Computed values

IrIn in Pm-3m by DFT-LDA -> DOS within ~0.4 eV of E_F 0.530 states/eV per atom
BaPt4Au in P-6m2, hexagonal by DFT (PBEsol) -> DOS within ~0.4 eV of E_F 0.663 states/eV per atom, G_VRH 69.26 GPa, Hill Young's modulus E_H 181.7 GPa, maximum zone-centre phonon frequency ω_max of the modelled cell 201.7 cm^-1, alloy formation enthalpy from the P6/mmm parent compounds BaPt5 and BaAu5 -5.724 meV/atom, Poisson's ratio (Hill) 0.312
Co4Hf3Ga in Im-3m by r2SCAN meta-GGA -> DOS within ~0.4 eV of E_F 0.403 states/eV per atom, spin polarisation near the Fermi level 74.05 %, maximum zone-centre phonon frequency ω_max of the modelled cell 213.5 cm^-1, largest local spin magnetic moment μ_spin 1.140 Bohr magnetons, alloy formation enthalpy from the Pm-3m parent compounds CoGa and CoHf 9.981 meV/atom
Ni5AuSn6 in R-3 by vdW-DF-cx -> DOS within ~0.4 eV of E_F 0.486 states/eV per atom
Co2ZnSi in Cmmm, orthorhombic by HISS -> DOS within ~0.4 eV of E_F 0.319 states/eV per atom
Ge3In2S6 in R3m, rhombohedral by rVV10 -> DOS within ~0.4 eV of E_F 0.204 states/eV per atom, G_VRH 18.68 GPa, Hill Young's modulus E_H 48.48 GPa, elastic stiffness constant C11 91.55 GPa, elastic stiffness constant C12 38.48 GPa, elastic stiffness constant C13 24.86 GPa
Na3Eu2BiS6 in C2/m by r2SCAN meta-GGA -> DOS within ~0.4 eV of E_F 0.515 states/eV per atom, spin polarisation near the Fermi level 74.70 %, G_VRH 26.34 GPa, Hill Young's modulus E_H 65.48 GPa, largest local spin magnetic moment μ_spin 6.373 Bohr magnetons, alloy formation enthalpy from the R-3m parent compounds NaEuS2 and NaBiS2 -0.059 meV/atom
γ′-Ni3Al in Pm-3m by DFT-LDA -> DOS within ~0.4 eV of E_F 1.054 states/eV per atom, spin polarisation near the Fermi level -17.10 %, largest local spin magnetic moment μ_spin 0.159 Bohr magnetons; vs measured: ordered moment 0.075 μB (cubic Cu3Au type (L1_2), for Ni, magnetisation)
PtGaGe in F-43m, cubic by DFT (PBEsol) (remark: doubtful) -> DOS within ~0.4 eV of E_F 0.353 states/eV per atom
CrW2Ni9 in P-3m1, trigonal by r2SCAN meta-GGA -> DOS within ~0.4 eV of E_F 0.961 states/eV per atom, spin polarisation near the Fermi level 41.10 %, maximum zone-centre phonon frequency ω_max of the modelled cell 285.7 cm^-1, largest local spin magnetic moment μ_spin 3.287 Bohr magnetons, alloy formation enthalpy from the Pm-3m parent compounds CrNi3 and WNi3 -60.13 meV/atom
LaYSbBi in Cm, monoclinic by TM -> DOS within ~0.4 eV of E_F 0.181 states/eV per atom
Ti4SnGeAs2Te4 in I-42m, at 4.5 GPa by DFT-LDA -> DOS within ~0.4 eV of E_F 0.481 states/eV per atom
BaGaSi in P-6m2 by DFT (PBEsol) -> DOS within ~0.4 eV of E_F 0.495 states/eV per atom, maximum zone-centre phonon frequency ω_max of the modelled cell 351.8 cm^-1, alloy formation enthalpy from the P-3m1 parent compounds BaSi2 and BaGa2 -43.45 meV/atom
TaCu3Zn2 in P4/mmm, tetragonal by DFT (PBEsol) -> DOS within ~0.4 eV of E_F 0.416 states/eV per atom
Fe3Ni3Ga2 in Fmmm, orthorhombic by r2SCAN meta-GGA -> DOS within ~0.4 eV of E_F 0.749 states/eV per atom, spin polarisation near the Fermi level -55.42 %, maximum zone-centre phonon frequency ω_max of the modelled cell 298.3 cm^-1, largest local spin magnetic moment μ_spin 2.943 Bohr magnetons
TiMo2GaC2 in P63/mmc, hexagonal, lattice fixed to that of TiMo2AlC2 by DFT-LDA -> DOS within ~0.4 eV of E_F 0.445 states/eV per atom
ZrCoSi in P4/nmm, tetragonal by HSE06 hybrid DFT -> DOS within ~0.4 eV of E_F 0.455 states/eV per atom
AlGaPN in I-4m2, tetragonal by DFT-LDA -> DOS within ~0.4 eV of E_F 0.313 states/eV per atom
SrAuSi3 in Fmm2, orthorhombic by DFT-LDA -> DOS within ~0.4 eV of E_F 0.252 states/eV per atom
SrCaIn2Sn8 in C2/m, monoclinic by DFT-LDA -> DOS within ~0.4 eV of E_F 0.431 states/eV per atom, alloy formation enthalpy from the Immm parent compounds SrInSn4 and CaInSn4 4.070 meV/atom
Os3RuSe8 in R-3, rhombohedral by DFT (PBEsol) -> DOS within ~0.4 eV of E_F 0.444 states/eV per atom, G_VRH 111.8 GPa, Hill Young's modulus E_H 276.8 GPa, maximum zone-centre phonon frequency ω_max of the modelled cell 274.6 cm^-1, alloy formation enthalpy from the Pa-3 parent compounds RuSe2 and OsSe2 -0.843 meV/atom, Poisson's ratio (Hill) 0.238
Ti4Bi2Sb5As in Amm2, orthorhombic, +1.2% (010) biaxial strain by HSEsol -> DOS within ~0.4 eV of E_F 0.264 states/eV per atom, strain energy 3.864 meV/atom, mean in-plane stress (negative in compression) 2.465 GPa
Ca2Pd2Ru2Si3Ge in C2, monoclinic by DFT (PBEsol) -> DOS within ~0.4 eV of E_F 0.403 states/eV per atom, G_VRH 73.31 GPa, Hill Young's modulus E_H 184.1 GPa, maximum zone-centre phonon frequency ω_max of the modelled cell 392.1 cm^-1, alloy formation enthalpy from the I-4m2 parent compounds CaPdRuGe2 and CaPdRuSi2 -1.204 meV/atom, Poisson's ratio (Hill) 0.255
ZrSe in Cmcm, orthorhombic by HSE06 hybrid DFT -> DOS within ~0.4 eV of E_F 0.271 states/eV per atom